According to WC, a W_Ti center in titanium niobium carbide TiNbC2 (R-3m, #166) (1 in 7) has a density of states within about 0.4 eV of the Fermi level of 0.334 states/eV per atom.
At the DFT-PBEsol level, the cadmium mercury telluride Cd3HgTe4 (P-43m, #215) shows a formation energy of -0.27 eV/atom.
When bulk TiSi2 (Fddd) is measured, the band gap is 0 eV (a metal, no gap). At the DFT-PBE level, a (0 1 0)-oriented surface of titanium disilicide (TiSi2) (Immm, #71) (5.1 Å film) shows a theoretical band gap of 0.00 eV.
At the DFT-PBEsol level, a thin (11-20)-oriented layer of manganese antimonide (MnSb) (about 8 Å thick, with Ni for the outermost Mn) shows a density of states within about 0.2 eV of the Fermi level of 0.772 states/eV per atom, a spin polarisation near the Fermi level of -5.49 % and a largest spin moment on one atom of 2.517 μB.
At the SevenNet-l3i5 (machine-learned potential) level, B4P3N (P-43m, #215) shows a shear modulus (Hill average) of 125.0 GPa, a Young's modulus (Hill average) of 296.7 GPa, a highest zone-centre vibration of the computed cell of 917.1 cm⁻¹, an energy of mixing from BN and BP in the F-43m structure of 330.6 meV/atom, a Poisson's ratio (Hill average) of 0.187 and a Vickers hardness (empirical estimate) of 18.88 GPa.
At the DFT-PBE level, a (1 0 0)-oriented surface of CaCO (I4mm, #107) (9.0 Å film) shows a density of states within about 0.2 eV of the Fermi level of 0.547 states/eV per atom.
When BN (P-6m2) is measured, the optical gap is 6.04 eV (deep-UV cryogenic micro-photoluminescence of the exciton). According to non-SCC DFTB+LJ (tight binding), boron nitride (BN) (P-6m2, #187) has a theoretical band gap of 3.93 eV.
At the PBE+D3 level, an I_Se center (site 1 of 3) in InGa3Se3S (P3m1, #156) (1 in 12) (remark: doubtful: it includes the strain energy of another functional's geometry) shows a substitution energy of 1.10 eV.
According to DFT-PBE, SnGeCSi9 (Cm, #8) (remark: doubtful: it includes the strain energy of another functional's geometry) has a formation energy of 0.23 eV/atom.
At the DFT-PBEsol level, the (001) surface of CsSrBr3 (Pnma) (16.2 Å film) shows a theoretical smallest direct gap of 4.175 eV.
At the DFT-PBE level, a Rb_Sr center in barium strontium sulfide Ba3SrS4 (Pm-3m, #221) (1 in 4) shows a theoretical widest gap near the Fermi level of 2.369 eV and a theoretical gap between filled and empty levels of 0.000 eV.
According to PBE0@PBE, a P_Ga⁰ center in aluminum gallium phosphide AlGa3P4 (P-43m, #215) (32-atom cell) has a theoretical widest gap near the Fermi level of 1.085 eV and a theoretical gap between filled and empty levels of 1.073 eV.
At the DFT-PBEsol level, a (1 1 0)-oriented surface of intermetallic HfPdAl (F-43m, #216) (6.5 Å film) shows a density of states within about 0.2 eV of the Fermi level of 1.072 states/eV per atom.
At the DFT-PBEsol level, rutile zinc fluoride (P42/mnm, #136) shows a highest zone-centre vibration of the computed cell of 504.0 cm⁻¹.
According to PBE+D3(BJ), a free-standing 2D crystal of SnGeS2Se2 (Pm, #6) (1 layer) (remark: doubtful) has an ionization potential of 6.08 eV.
At the DFT (r2SCAN) level, a (0 0 1)-oriented surface of zabuyelite (lithium carbonate) (C2/c, #15) (5.6 Å film) shows an electron affinity of 0.62 eV.
According to DFT-PBEsol, a (1 1 0)-oriented surface of zinc-blende gallium bismuthide (13.4 Å film) (remark: doubtful) has a density of states within about 0.2 eV of the Fermi level of 0.044 states/eV per atom.
According to DFT-PBEsol, a Pt_Rh center (4-fold site) in magnesium rhodium arsenide MgRh6As4 (P-6m2, #187) (1 in 18) has a substitution energy of 0.42 eV.
At the DFT-PBEsol level, Mg2AsI (P3m1, #156) shows a lattice constant a of 4.117 Å and a lattice constant c of 7.179 Å.
According to optB88-vdW, a (0 0 1)-oriented surface of intermetallic CoAl4 (I4/m, #87) (7.5 Å film) (remark: doubtful: it includes the strain energy of another functional's geometry) has a surface energy of 0.90 J/m2.
According to DFT (r2SCAN), a (100) film of InBi (about 10 Å thick) has a work function of 4.06 eV.
At the DFT-PBE level, a V_Li⁰ center in sodium lithium iodide Na3LiI4 (P-43m, #215) (32-atom cell) shows a net spin moment of the cell of 1 μB and a largest spin moment on one atom of 0.094 μB.
At the DFT-PBEsol level, a sheet of PdTa2S4Se2 shows a density of states within about 0.4 eV of the Fermi level of 0.177 states/eV per atom.
According to DFT (r2SCAN), an I_Se center in CdBeSeTe (P3m1, #156) (1 in 9) (remark: doubtful: it includes the strain energy of another functional's geometry) has a substitution energy of 2.18 eV.
At the DFT (r2SCAN) level, a (1 1 0)-oriented surface of TiTaGe2Si2 (F222, #22) (4.2 Å film) (remark: doubtful: it includes the strain energy of another functional's geometry) shows a surface energy of 1.29 J/m2.
At the PET-OMat-S (machine-learned potential) level, a Si_Ge⁰ center (site 2 of 4) in Ge2SiN4 (Pm, #6) (28-atom cell, from the pure elements) shows a formation energy of -2.60 eV.
According to DFT-PBE, a Mo_Fe center in intermetallic Co4Al3Fe (Im-3m, #229) (1 in 4) has a density of states within about 0.4 eV of the Fermi level of 0.482 states/eV per atom, a spin polarisation near the Fermi level of 30.99 %, a net spin moment of the cell of 18 μB and a largest spin moment on one atom of 2.720 μB.
Measurements on TiFe2Sn (Fm-3m) find a volume of 14.01 Å³/atom (diffraction). At the SevenNet-0 (machine-learned potential) level, L21 TiFe2Sn shows a volume of 13.8 Å³/atom.
At the SevenNet-l3i5 (machine-learned potential) level, PbZnPF (P4/nmm, #129) shows an elastic constant C44 of 5.12 GPa and a Poisson's ratio (Hill average) of 0.409.
At the DFT-PBEsol level, a (11-20)-oriented surface of NbSiC2 (R3m, #160) (6.4 Å film) shows an ionization potential of 4.16 eV.
According to PBE+D3(BJ), the (010) surface of InAlBi2 (Amm2) (6.0 Å film) (remark: doubtful: it includes the strain energy of another functional's geometry) has a surface energy of 0.46 J/m2.
According to DFT-PBE, the (100) surface of Au3CuSn4 (C2/m) (16.5 Å film) has a mean distance to the nearest neighbour of 2.720 Å, a distance between the film's outermost nuclei of 15.94 Å and a shortest distance between two atoms of 2.578 Å.